First-principles data

With GGA-PBEsol, we obtain for ErCu4In in F-43m a mean atomic volume of 15.0 Å³/atom. With GGA-PBEsol, we obtain for Sc4MgAg in P4/mmm, No. 123 a mean atomic volume of 22.2 Å³/atom. Experimentally, unstrained GeS2 (I-42d) has a volume of 22.88 Å³/atom (diffraction). With HISS, we obtain for germanium disulfide (GeS2) in I-42d, No. 122 ((110) biaxial strain, ε = -1.2%) a mean atomic volume of 23.7 Å³/atom. With MACE-MPA-0 (machine-learned potential), we obtain for TaTi2Co9 in P-3m1, No. 164 a mean atomic volume of 11.9 Å³/atom.